Calculated properties

[r2SCAN meta-GGA] ZnAl2S4 [I-4]: calculated band-gap energy = 3.67 eV [experiment: ZnAl2S4 (Fd-3m): band gap = 3.5 eV (single crystal, 300 K, optical absorption edge)]
[HSE06 hybrid DFT] RbB4CN3 [P-6m2]: calculated band-gap energy = 1.69 eV
[GW (G0W0@r2SCAN)] LiNO₃ [P4₃32]: calculated band-gap energy = 9.28 eV
[r2SCAN meta-GGA] Sr5PtC2S2 [Pmmm]: calculated band-gap energy = 0.00 eV
[r2SCAN+U] CrV3O8 [P-1]: calculated band-gap energy = 0.84 eV
[r2SCAN+rVV10] SnMnBi₂S₆ [Pc]: calculated band-gap energy = 0.83 eV
[HSE06 hybrid DFT] ReSr₂O₄ [I4/mmm]: calculated band-gap energy = 2.18 eV
[HSE06 hybrid DFT] V₃Nb₃S₈ [Pmm2]: calculated band-gap energy = 0.73 eV